Benchmark for KAg3CdC6N6 (P312)

Highest zone-center phonon (calculated without LO-TO splitting): calculated: PBEsol 2205 cm⁻¹ | expt.: 2167 cm⁻¹ (295 K, Raman spectroscopy)